| Formula | Space group | Case | measured | Theory | Remark | Theoretical band gap Eg [eV] |
|---|---|---|---|---|---|---|
| Zn₃LiCo₈Ge₄ | No. 139 | - | - | BEEF-vdW | - | 0.00 |
| Zn₂OSe | No. 122 | (110)-oriented surface, 7.2 Å film | - | PBEsol+D3(BJ) | - | 1.31 |
| FeNb2S6 | Cm | - | - | vdW-DF-cx | - | 1.07 |
| Fr3HBrF | C2/m | - | - | DD-r2SCANH+SOC | - | 4.90 |
| ZnLaPS | No. 166 | (112̄0)-oriented surface, 6.5 Å film | - | HSE06 | - | 1.92 |
| Sc3Hf3MnTe2 | P-62m | - | - | HSEsol | - | 0.00 |
| CoSc₂SiGe | No. 12 | (010)-oriented surface, 5.9 Å film | - | HSE06 | - | 0.00 |
| WTa₄C₅ | - | (100) surface slab, about 14 Å thick ({211} on the underlying cubic axes), with Hf for the outermost Ta | - | HISS | - | 0.00 |
| LaAcS₄ | No. 8 | (010)-oriented surface, 12.9 Å film | - | r2SCAN | - | 2.03 |
| AgRbI₂ | No. 119 | - | - | HSE06 | - | 3.26 |
| CuGd₃O₆ | No. 2 | (110)-oriented surface, 5.9 Å film | - | HISS | doubtful: the cells may differ in a second way, such as a distortion that only some of them made, so their differences needn't come from the stated change | 2.87 |
| aluminium diboride | - | (112̄0) surface slab, about 8 Å thick, with Zr for the outermost Al | - | HSE06 | - | 0.00 |
| BiSr₃Ba₃Sb₂Cl₃ | No. 8 | - | - | LAK | - | 1.19 |
| Ru₃Nb | No. 194 | (0001)-oriented surface, 4.3 Å film | bulk Ru3Nb (phase not stated): band gap 0 eV (a metal, no gap) | HSE06 | - | 0.00 |
| Co3AgCu3 | Cm | - | - | PBEsol | - | 0.00 |
| AlNiHf₄ | No. 124 | - | - | HSE06 | - | 0.00 |
| RhV | - | (001) surface slab, about 13 Å thick (on the ordered crystal's own axes), with Ir for the outermost Rh | - | PBEsol | - | 0.00 |
| ZrSc₅N₆ | No. 12 | (010)-oriented surface, 14.3 Å film | - | HSE06 | - | 0.00 |
| ordered Mg₀.₄Cd₀.₆Te | No. 160 | (112̄0)-oriented surface, 9.2 Å film | Mg0.4Cd0.6Te (alloy, F-43m): band gap 2.35 eV (film, 5 K) | HSE06 | - | 2.56 |
| dicerium trisulfide | - | (001) surface slab, about 8 Å thick | - | HSE06 | doubtful | 1.90 |
| CoPTe | No. 14 | (110)-oriented surface, 12.2 Å film | - | WC | - | 0.00 |
| YLaBC₂ | No. 107 | - | - | HSE12 | - | 0.00 |
| Sr3RhIn3Sn2 | P-62m | - | - | HISS | - | 0.00 |
| Ni₂PtCo₃ | - | (100) surface slab, about 11 Å thick (on the ordered crystal's own axes), with Cu for the outermost Ni | - | HISS | - | 0.00 |